DFT results

PW91 run on MoZrTi2Si4 (Pm, monoclinic), uniaxially strained by -1% along [001] finished: density of electronic states g(E) within roughly 0.2 eV on either side of the Fermi level = 0.573 states/eV per atom
DFT (PBEsol) run on IrScSi3 (I4mm, tetragonal), uniaxially strained by +4.5% along [110] finished: density of electronic states g(E) within roughly 0.2 eV on either side of the Fermi level = 0.326 states/eV per atom, E_strain = 9.024 meV atom⁻¹, uniaxial stress (+ tensile, − compressive) = 4.099 GPa
DFT (LDA) run on NiVGeSi (Pm, monoclinic) finished: density of electronic states g(E) within roughly 0.2 eV on either side of the Fermi level = 0.468 states/eV per atom
SCAN run on CrZrN2 (P-6m2, hexagonal), constrained to the ZrMoN2 lattice (remark: doubtful) finished: density of electronic states g(E) within roughly 0.2 eV on either side of the Fermi level = 0.409 states/eV per atom, Fermi velocity averaged over the Fermi surface = 1.622 10⁵ m/s
DFT (PBE) run on WCsN2F (P4/mmm, tetragonal) finished: density of electronic states g(E) within roughly 0.2 eV on either side of the Fermi level = 0.396 states/eV per atom
DFT (PBEsol) run on Ni3PtSi4 (R3, rhombohedral) finished: density of electronic states g(E) within roughly 0.2 eV on either side of the Fermi level = 0.399 states/eV per atom
DFT (LDA) run on Sn4O5 (I4/m, tetragonal) finished: density of electronic states g(E) within roughly 0.2 eV on either side of the Fermi level = 0.391 states/eV per atom
DFT (PBEsol) run on PbSi4C3Ge2 (I-4m2, tetragonal), constrained to the SnSi4C3Ge2 lattice finished: density of electronic states g(E) within roughly 0.2 eV on either side of the Fermi level = 0.118 states/eV per atom
DFT (PBEsol) run on MoTiN2 (P4/mmm, tetragonal) finished: density of electronic states g(E) within roughly 0.2 eV on either side of the Fermi level = 0.582 states/eV per atom, Fermi velocity averaged over the Fermi surface = 5.577 10⁵ m/s
PBE+D3(BJ) run on Sb2O3 (P42/mcm, tetragonal) (remark: doubtful) finished: density of electronic states g(E) within roughly 0.2 eV on either side of the Fermi level = 0.087 states/eV per atom
vdW-DF-C09 run on rock-salt BiSe finished: density of electronic states g(E) within roughly 0.2 eV on either side of the Fermi level = 0.744 states/eV per atom, structural energy difference relative to the P-3m1 form = 158.0 meV atom⁻¹
DFT (PBE) run on WC-type TaC finished: density of electronic states g(E) within roughly 0.2 eV on either side of the Fermi level = 0.808 states/eV per atom, Fermi velocity averaged over the Fermi surface = 3.744 10⁵ m/s
DFT (PBE) run on WVN2 (P4/mmm) finished: density of electronic states g(E) within roughly 0.2 eV on either side of the Fermi level = 0.729 states/eV per atom, Fermi velocity averaged over the Fermi surface = 4.241 10⁵ m/s, degree of spin polarisation around E_F = 18.14 %, largest atomic spin magnetic moment = 0.942 μ_B
WC run on CsCl-type LaAg (Pm-3m) finished: density of electronic states g(E) within roughly 0.2 eV on either side of the Fermi level = 1.084 states/eV per atom, Fermi velocity averaged over the Fermi surface = 4.458 10⁵ m/s
DFT (PBE) run on Al2NAs (Pmn21, orthorhombic), uniaxially strained by -1% along [100] finished: density of electronic states g(E) within roughly 0.2 eV on either side of the Fermi level = 0.093 states/eV per atom
WC run on L1₁-ordered CuPt, ε = +2% along [0001], all other strain components zero finished: density of electronic states g(E) within roughly 0.2 eV on either side of the Fermi level = 0.440 states/eV per atom, Fermi velocity averaged over the Fermi surface = 7.289 10⁵ m/s
DFT (PBE) run on ordered BaHf0.5Zr0.5Te3 (P-3m1, trigonal), 1 GPa finished: density of electronic states g(E) within roughly 0.2 eV on either side of the Fermi level = 0.373 states/eV per atom
DFT (PBEsol) run on RuTiHfN3 (P3m1, trigonal) finished: density of electronic states g(E) within roughly 0.2 eV on either side of the Fermi level = 0.431 states/eV per atom
DFT (PBEsol) run on In2BNAs2 (P3m1) finished: density of electronic states g(E) within roughly 0.2 eV on either side of the Fermi level = 0.120 states/eV per atom
DFT (PBE) run on FeB (Pnma, orthorhombic), uniaxially strained by -4.5% along [100] finished: density of electronic states g(E) within roughly 0.2 eV on either side of the Fermi level = 0.754 states/eV per atom, degree of spin polarisation around E_F = -81.71 %, largest atomic spin magnetic moment = 1.095 μ_B; vs expt.: unstrained FeB (Pnma): ordered moment = 1.1 μB (for Fe, 4 K, magnetisation)
DFT (PBE) run on BiSb (P63mc, hexagonal) (remark: doubtful) finished: density of electronic states g(E) within roughly 0.2 eV on either side of the Fermi level = 0.293 states/eV per atom
WC run on HgSr (Cmcm, orthorhombic), constrained to the SrPb lattice finished: density of electronic states g(E) within roughly 0.2 eV on either side of the Fermi level = 0.890 states/eV per atom, Fermi velocity averaged over the Fermi surface = 3.603 10⁵ m/s
DFT (PBEsol) run on InCuO2 (P4mm, tetragonal), 12 GPa finished: density of electronic states g(E) within roughly 0.2 eV on either side of the Fermi level = 0.234 states/eV per atom, Fermi velocity averaged over the Fermi surface = 6.663 10⁵ m/s
DFT (PBE) run on AgPdRb2F6 (I4/mmm, tetragonal) finished: density of electronic states g(E) within roughly 0.2 eV on either side of the Fermi level = 0.354 states/eV per atom